Calculated properties

1. CsZnCdBO<sub>3</sub>Cl<sub>2</sub> [R3], under an applied pressure of 1 GPa: HSE06 lattice parameter a 5.134 Å, unit-cell parameter c 28.83 Å, theoretical density 3.334 g/cm3, mean nearest-neighbour distance 1.969 Å, min. Cl–1NN distance 2.258 Å, maximum first-shell bond length around chlorine 2.447 Å
2. Mg<sub>3</sub>Zn<sub>3</sub>Se<sub>5</sub>Te [P3m1]: PBEsol lattice parameter a 4.145 Å, unit-cell parameter c 20.33 Å, theoretical density 4.346 g/cm3, mean nearest-neighbour distance 2.505 Å
3. NaLi<sub>2</sub>MoF<sub>6</sub> [R-3]: r2SCAN lattice parameter a 5.242 Å, unit-cell parameter c 14.93 Å, theoretical density 3.460 g/cm3, mean nearest-neighbour distance 1.941 Å
4. GdNiAl<sub>4</sub>Ge<sub>2</sub> [R-3m]: PBEsol lattice parameter a 4.066 Å, unit-cell parameter c 30.73 Å, theoretical density 5.311 g/cm3, mean nearest-neighbour distance 2.509 Å; vs experiment: a = 4.095, c = 30.973 Å (polycrystal, Guinier powder X-ray diffraction)
5. Ca<sub>2</sub>ZnSn<sub>2</sub> [C2/m]: r2SCAN lattice parameter a 11.25 Å, length of lattice vector b 4.779 Å, unit-cell parameter c 11.16 Å, theoretical density 4.809 g/cm3, mean nearest-neighbour distance 2.939 Å, lattice angle β of the conventional cell 118.2 °
6. Fe<sub>7</sub>Al<sub>2</sub> [P-3m1]: PBEsol lattice parameter a 4.009 Å, unit-cell parameter c 7.331 Å, theoretical density 7.241 g/cm3, mean nearest-neighbour distance 2.393 Å, maximum first-shell bond length around iron 2.844 Å
7. MnCo<sub>3</sub>Pt<sub>2</sub>Ni<sub>2</sub> [P-4m2], under an applied pressure of 12 GPa: r2SCAN lattice parameter a 3.615 Å, unit-cell parameter c 7.192 Å, theoretical density 13.06 g/cm3, mean nearest-neighbour distance 2.516 Å, min. Co–1NN distance 2.493 Å, maximum first-shell bond length around cobalt 2.607 Å
8. Cd2HgS3 [P3m1]: r2SCAN lattice parameter a 4.176 Å, unit-cell parameter c 10.21 Å, theoretical density 5.620 g/cm3, mean nearest-neighbour distance 2.552 Å
9. Ba<sub>2</sub>GaSe<sub>4</sub> [P2<sub>1</sub>/c]: PBEsol lattice parameter a 13.12 Å, length of lattice vector b 6.394 Å, unit-cell parameter c 20.43 Å, theoretical density 5.280 g/cm3, mean nearest-neighbour distance 2.629 Å, lattice angle β of the conventional cell 104.3 °; vs experiment: a = 13.239, b = 6.431, c = 20.643 Å (single crystal, single-crystal X-ray diffraction, on the paper's own axes)
10. Sc8ZrC6 [R-3], at 1.5 GPa: r2SCAN lattice parameter a 5.778 Å, unit-cell parameter c 25.02 Å, theoretical density 3.601 g/cm3, mean nearest-neighbour distance 2.243 Å, average distance from the C site to its 6 nearest neighbors 2.304 Å
11. Y<sub>2</sub>RePt<sub>3</sub>Si<sub>4</sub> [P-4m2], biaxial ε<sub>∥</sub> = +4.5%, (001) plane: r2SCAN lattice parameter a 4.357 Å, unit-cell parameter c 9.435 Å, theoretical density 9.841 g/cm3, mean nearest-neighbour distance 2.585 Å, min. Re–1NN distance 2.480 Å, maximum first-shell bond length around rhenium 2.480 Å
12. Cd3Ni4Si [P4/mmm], at 9 GPa: r2SCAN lattice parameter a 2.796 Å, unit-cell parameter c 13.35 Å, theoretical density 9.554 g/cm3, mean nearest-neighbour distance 2.531 Å, average distance from the Cd site to its 12 nearest neighbors 2.718 Å
13. Ba3Sc2HfO9 [P-3m1], -0.5% biaxial strain in the (0001) plane: r2SCAN lattice parameter a 5.880 Å, unit-cell parameter c 7.282 Å, theoretical density 6.278 g/cm3, mean nearest-neighbour distance 2.247 Å, min. Sc–1NN distance 2.093 Å, maximum first-shell bond length around scandium 2.104 Å
14. NbCo6Ti5 [Cmmm], at 4 GPa: r2SCAN lattice parameter a 4.209 Å, length of lattice vector b 12.64 Å, unit-cell parameter c 5.974 Å, theoretical density 7.168 g/cm3, mean nearest-neighbour distance 2.558 Å, min. Co–1NN distance 2.546 Å
15. strontium pyrotantalate (Sr<sub>2</sub>Ta<sub>2</sub>O<sub>7</sub>) [Cmc2<sub>1</sub>], biaxial ε<sub>∥</sub> = +1%, (001) plane: r2SCAN lattice parameter a 4.005 Å, length of lattice vector b 27.63 Å, unit-cell parameter c 5.673 Å, theoretical density 6.868 g/cm3, mean nearest-neighbour distance 2.052 Å, min. Sr–1NN distance 2.499 Å; vs experiment: Sr2Ta2O7 (Cmc21): a = 3.94, b = 27.15, c = 5.692 Å (diffraction, on the paper's own axes)
16. SnGe5Se5Te [P2/m], at 3 GPa: r2SCAN lattice parameter a 6.930 Å, length of lattice vector b 4.006 Å, unit-cell parameter c 9.801 Å, theoretical density 6.129 g/cm3, mean nearest-neighbour distance 2.786 Å, min. Te–1NN distance 2.867 Å
17. potassium tetrachloroplumbate(II) (K<sub>2</sub>PbCl<sub>4</sub>) [C2/m], biaxial ε<sub>∥</sub> = -0.8%, (001) plane: HSE06 lattice parameter a 14.39 Å, length of lattice vector b 4.153 Å, unit-cell parameter c 8.817 Å, theoretical density 3.162 g/cm3, mean nearest-neighbour distance 2.975 Å, min. Cl–1NN distance 2.842 Å
18. Bi<sub>2</sub>AsSe<sub>2</sub> [C2/m], under an applied pressure of 8 GPa: r2SCAN+D3(BJ) lattice parameter a 10.65 Å, length of lattice vector b 4.025 Å, unit-cell parameter c 12.21 Å, theoretical density 9.005 g/cm3, mean nearest-neighbour distance 2.634 Å, min. Bi–1NN distance 2.650 Å
19. NbNi2 [P63/mmc]: r2SCAN lattice parameter a 4.761 Å, unit-cell parameter c 7.748 Å, theoretical density 9.184 g/cm3, mean nearest-neighbour distance 2.484 Å, min. Ni–1NN distance 2.355 Å, maximum first-shell bond length around nickel 2.406 Å
20. SrCu<sub>2</sub>Se<sub>4</sub> [I4<sub>1</sub>/a], biaxial ε<sub>∥</sub> = +2.4%, (001) plane: r2SCAN lattice parameter a 7.913 Å, unit-cell parameter c 11.20 Å, theoretical density 5.026 g/cm3, mean nearest-neighbour distance 2.468 Å, min. Se–1NN distance 2.348 Å, maximum first-shell bond length around selenium 2.435 Å
21. CaTe [Pm-3m], at 0.5 GPa: HSE06 lattice parameter a 3.902 Å, theoretical density 4.688 g/cm3, mean nearest-neighbour distance 3.379 Å, min. Te–1NN distance 3.379 Å, maximum first-shell bond length around tellurium 3.379 Å, (V − V<sub>0</sub>)/V<sub>0</sub> -1.142 %; vs experiment: CaTe (B1, Fm-3m) at ambient pressure: density = 4.33 g/cm³
22. WMo<sub>2</sub>S<sub>2</sub>Te<sub>4</sub> [P3m1], -1% [11-20] uniaxial strain: r2SCAN+D3(BJ) lattice parameter a 3.390 Å, unit-cell parameter c 21.07 Å, theoretical density 7.574 g/cm3, mean nearest-neighbour distance 2.612 Å, min. W–1NN distance 2.455 Å, maximum first-shell bond length around tungsten 2.467 Å
23. C<sub>4</sub>N<sub>5</sub>S<sub>3</sub> [P-1], under an applied pressure of 4 GPa: r2SCAN+D3(BJ) lattice parameter a 3.928 Å, length of lattice vector b 8.061 Å, unit-cell parameter c 9.467 Å, theoretical density 2.534 g/cm3, mean nearest-neighbour distance 1.425 Å, min. S–1NN distance 1.614 Å; vs experiment: C4N5S3 (P-1): a = 4.446, b = 8.407, c = 9.671 Å (single crystal, 293 K, single-crystal X-ray diffraction, on the paper's own axes)
24. Ga4Al4TeSe7 [P3m1], -0.75% biaxial strain in the (0001) plane: r2SCAN+D3(BJ) lattice parameter a 3.760 Å, unit-cell parameter c 32.78 Å, theoretical density 4.416 g/cm3, mean nearest-neighbour distance 2.456 Å, min. Ga–1NN distance 2.416 Å, maximum first-shell bond length around gallium 2.581 Å